DFT results

[GW (G0W0 from r2SCAN)] Mo3Se4Te2 (space group P3m1), at 1 GPa: calculated band-gap energy = 1.1 eV
[PBEsol] B2 CuTi: average DOS within approximately ±0.2 eV of the Fermi level = 0.906 states/eV per atom, Fermi-surface average of vF = 2.831 10⁵ m/s, degree of spin polarisation around EF = -0.58 %, highest spin moment of any atom = 0.493 μ_B
[rVV10] MoBr4 (space group C2/m), +0.8% uniaxial strain along [001]: highest spin moment of any atom = 0.757 μ_B, elastic strain energy = 0.085 meV/atom, σ (uniaxial, tension positive) = 0.123 GPa
[r²SCAN] Cl2 Hf1 Se1 (space group R3m, #160): E_form = -1.2 eV per atom
[mBEEF] NaRuO3 (space group R-3c) (remark: not the ground state): average DOS within approximately ±0.4 eV of the Fermi level = 0.418 states/eV per atom, degree of spin polarisation around EF = 41.46 %, highest spin moment of any atom = 1.434 μ_B
[LDA] rhombohedral CdSnO₃, 6 GPa: average volume per atom = 12 Å3/atom
[rigid-ion Morse (force field)] BaZrGeO5 (space group C2/c): average volume per atom = 15 Å3/atom
[mBEEF] Ni1 Ru1 Zr2 (space group Pmc2₁, #26) (remark: doubtful: it includes the strain energy of another functional's geometry): E_form = -0.5 eV per atom
[PBEsol] Ca5 Se6 Sr1 (space group C2/m, #12): hole conductivity effective mass (directional harmonic mean) = 0.379 mₑ
[r²SCAN] C3 Nb2 Ta2 Ti2 (space group C2/m, #12), -1.5% strain applied along the [100] axis: cell length a = 10.77 Å, b = 3.141 Å, lattice constant c = 7.578 Å, volumetric mass density = 9.181 g/cm³, ⟨dNN⟩ = 2.142 Å, minimum first-shell coordination distance d_min of C = 2.130 Å
[PET-MAD-S 1.6 (machine-learned potential)] ordered Mg₀.₅Cd₀.₂₅Zn₀.₂₅O (space group P3m1, #156), (0001) in-plane biaxial strain of +2.4%: elastic strain energy = 6.681 meV/atom, half-trace of the in-plane stress tensor (compression negative) = 3.157 GPa
[HSE06+D3] C₁₆H₂₂Br₆F₂N₂Sn (space group P-1, #2): calculated band-gap energy = 3.4 eV; vs expt.: optical gap = 2.58 eV
[MACE-MPA-0 (machine-learned potential)] NaZnPbSb (space group F-43m): average volume per atom = 27 Å3/atom
[PBEsol] SiO2 (space group P6222): lowest Γ-point phonon frequency excluding acoustic modes (imaginary reported as negative) = -65.14 cm⁻¹, ⟨ε∞⟩ = 2.370, long-wavelength index of refraction (isotropic average) = 1.540, birefringence Δn (ne − no) = 0.006; vs expt.: refractive index = 1.54 (high (β) quartz, at 589 nm, mean index, high-temperature form), size of the birefringence = 0.007 (high quartz, at 589 nm); SiO2 (phase not stated): electronic permittivity = 2.3 (square of refractive index)
[LDA] B2 TiCo (remark: doubtful): polycrystalline longitudinal sound velocity = 6.063 km/s, aggregate shear-wave velocity VS = 2.328 km/s, θD^el = 341.1 K; vs expt.: Debye temperature = 400 K (from elastic constants, quoted from Siethoff)
[rev-vdW-DF2] ordered Mo₀.₇₅W₀.₂₅Te₂ (space group Imm2, #44) (remark: without LO-TO splitting): maximum zone-center phonon frequency (no LO-TO splitting) = 278 cm⁻¹
[rev-vdW-DF2] Mg1 O4 Sn3 (space group I4mm, #107), shear strain of +2.4% between the [110] and [001] directions: hole conductivity effective mass (directional harmonic mean) = 0.921 mₑ, elastic strain energy = 0.487 meV/atom, shear stress τ = 0.347 GPa
[PBEsol] C1 Cl2 N2 Sr2 (space group P-3m1, #164): electron band mass = 0.74 mₑ
[r²SCAN] Cr3 O8 Zn3 (space group R-3m, #166), up-up-down spin configuration: highest spin moment of any atom = 2.238 μ_B, total energy with respect to the solution started from parallel spins = 39.83 meV per Cr atom
[rVV10] WSn2S4Se2 (space group P1), P1 order: average volume per atom = 24 Å3/atom
[PET-OMat-S (machine-learned potential)] Fe2 Hf1 Sn3 (space group Cmmm, #65): E_form = 0.0 eV per atom
[EAM (force field)] Mo4 Ta3 (space group R3m, #160): lowest Γ-point phonon frequency excluding acoustic modes (imaginary reported as negative) = 108.3 cm⁻¹
[PET-OMat-S (machine-learned potential)] WCo7 (space group Fm-3m): bulk modulus B = 187 GPa
[PET-OMat-S (machine-learned potential)] Co1 Ru5 Ta2 (space group P4/mmm, #123): G_VRH = 104.0 GPa, VRH Young's modulus = 275.6 GPa, C11 = 345.4 GPa, C12 = 208.8 GPa, C13 = 228.8 GPa, C33 = 334.1 GPa